{"formula": "CdSnSi2O6", "sg": "C2/c", "xc": "LDA", "remark": "doubtful: it includes the strain energy of another functional's geometry", "enthalpy of formation [eV per atom]": -2.4}
{"formula": "In2BSb3", "sg": "P-3m1", "xc": "PBEsol", "enthalpy of formation [eV per atom]": 0.3}
{"formula": "ordered Cd0.25Zn0.75O", "sg": "P-43m", "xc": "LDA", "enthalpy of formation [eV per atom]": -1.6}
{"formula": "Nd2CuO4-type La2PdO4", "xc": "PBEsol", "enthalpy of formation [eV per atom]": -2.6}
{"formula": "MnCoB2 (manganese cobalt boride)", "sg": "P21/m", "xc": "PBEsol", "enthalpy of formation [eV per atom]": -0.4}
{"formula": "VNb2TaO8 (vanadium niobium tantalum oxide)", "sg": "P2/m", "xc": "PBEsol", "enthalpy of formation [eV per atom]": -2.7}
{"formula": "intermetallic Ag4CuNiSn2", "sg": "P-4m2", "xc": "LDA", "remark": "doubtful: it includes the strain energy of another functional's geometry", "enthalpy of formation [eV per atom]": 0.0}
{"formula": "MgCd5S3Se3", "sg": "P3m1", "xc": "r2SCAN", "remark": "doubtful: it includes the strain energy of another functional's geometry", "enthalpy of formation [eV per atom]": -0.9}
{"formula": "cubic Sc2O3", "xc": "PBEsol", "enthalpy of formation [eV per atom]": -3.7, "observed": "formation enthalpy -455.4 kcal/mol (298 K)"}
{"formula": "Na2BaMgP2O8", "sg": "P-3m1", "xc": "SevenNet-0+D3(BJ) (machine-learned potential)", "enthalpy of formation [eV per atom]": -2.7}
{"formula": "BiMn2SbO6", "sg": "R3", "xc": "PBE", "enthalpy of formation [eV per atom]": -1.4}
{"formula": "Mn6PbGe (manganese lead germanide)", "sg": "P4/mmm", "xc": "PET-OMat-S (machine-learned potential)", "remark": "not the ground state", "enthalpy of formation [eV per atom]": 0.2}
{"formula": "ordered Sb2S1.5Te1.5", "sg": "C2/m", "xc": "PET-OMat-S+D3(BJ) (machine-learned potential)", "enthalpy of formation [eV per atom]": -0.2}
{"formula": "Ru2FeSn", "sg": "Fm-3m", "xc": "SevenNet-l3i5 (machine-learned potential)", "enthalpy of formation [eV per atom]": 0.0}
{"formula": "SnSi3C2Ge2", "sg": "Cm", "xc": "SevenNet-l3i5 (machine-learned potential)", "remark": "doubtful: it relaxed to a cell whose proportions differ from the given one's by over 8%", "enthalpy of formation [eV per atom]": 0.2}
{"formula": "ordered Zr0.5Ti0.5Si", "sg": "Pmmm", "xc": "PBEsol", "enthalpy of formation [eV per atom]": -0.6}
{"formula": "SnPb3Te4 (tin lead telluride)", "sg": "Pm-3m", "xc": "PBE+rVV10L", "enthalpy of formation [eV per atom]": -0.4}
{"formula": "HfSSe", "sg": "P-3m1", "case": "P-3m1 ordering, 38% unlike pairs", "xc": "PET-MAD-S 1.6+D3(BJ) (machine-learned potential)", "enthalpy of formation [eV per atom]": -1.7}
{"formula": "Ag5HgSbO6", "sg": "P-31c", "xc": "PBE+D3", "remark": "doubtful: it includes the strain energy of another functional's geometry", "enthalpy of formation [eV per atom]": -0.5}
{"formula": "SnSi5C3Ge3", "sg": "P3m1", "xc": "PBEsol", "enthalpy of formation [eV per atom]": 0.1}
{"formula": "Pb4Bi2PN", "sg": "Amm2", "xc": "r2SCAN", "enthalpy of formation [eV per atom]": 0.3}
{"formula": "CsCuZrN2 (cesium copper zirconium nitride)", "sg": "P-4m2", "xc": "PET-MAD-S 1.6 (machine-learned potential)", "enthalpy of formation [eV per atom]": -0.7}
{"formula": "InGaAl2S6 (indium gallium aluminum sulfide)", "sg": "R3", "xc": "revPBE+D3(BJ)", "remark": "doubtful: it includes the strain energy of another functional's geometry", "enthalpy of formation [eV per atom]": -1.0}
{"formula": "TiNbCN", "sg": "R3m", "xc": "PBE", "enthalpy of formation [eV per atom]": -1.1}
{"formula": "Hf3NbTi2C6 (hafnium niobium titanium carbide)", "sg": "C2/m", "xc": "RPBE", "remark": "doubtful: it includes the strain energy of another functional's geometry", "enthalpy of formation [eV per atom]": -0.9}
{"formula": "H3Cu2O3Cl", "sg": "R-3m", "xc": "PBEsol", "enthalpy of formation [eV per atom]": -0.8, "observed": "Cu4Cl2(OH)6 (atacamite, Pnma): formation enthalpy -396.2 kcal/mol"}
{"formula": "Cu3Au-type PtCu3", "xc": "PBEsol", "enthalpy of formation [eV per atom]": -0.1, "observed": "formation enthalpy -43.19 kJ/mol, or -0.1119 eV/atom (powder, direct synthesis calorimetry)"}
{"formula": "InAlNSb", "sg": "P3m1", "xc": "PET-OMAD-S (machine-learned potential)", "enthalpy of formation [eV per atom]": 0.0}
{"formula": "AlB2N2P", "sg": "P3m1", "xc": "r2SCAN", "enthalpy of formation [eV per atom]": -0.7}
{"formula": "IrPtNi2Si4 (iridium platinum nickel silicide)", "sg": "Pm", "xc": "PBE", "remark": "doubtful: it includes the strain energy of another functional's geometry", "enthalpy of formation [eV per atom]": -0.6}
{"formula": "ZrTaSi2", "sg": "P21/m", "xc": "LAK", "remark": "doubtful: it includes the strain energy of another functional's geometry", "enthalpy of formation [eV per atom]": -0.6}
{"formula": "BiRuO3", "sg": "P4mm", "xc": "r2SCAN", "remark": "doubtful: it includes the strain energy of another functional's geometry", "enthalpy of formation [eV per atom]": -1.0}